[PET-OMAD-S (machine-learned potential)] CdZn3Se3Te [R3m]: cell volume per atom = 25 A^3/atom
[r²SCAN] SrNiSn2Ge [I4mm]: cell volume per atom = 23 A^3/atom
[r²SCAN] CoSi2 [I4/mcm], P = 4.5 GPa: cell volume per atom = 12 A^3/atom [measured: CoSi2 (Fm-3m) at ambient pressure: volume = 12.87 Å³/atom (diffraction)]
[r²SCAN] ordered Ge0.5Si0.5O2 [P222_1]: cell volume per atom = 15 A^3/atom
[r²SCAN] TaNb3Pt [Cm]: cell volume per atom = 17 A^3/atom
[r²SCAN] Cd2ZnSeTe2 [I-4m2]: cell volume per atom = 31 A^3/atom
[LDA] CsH2N [P1]: cell volume per atom = 17 A^3/atom
[SevenNet-0 (machine-learned potential)] TaPO [P2_1/c]: cell volume per atom = 14 A^3/atom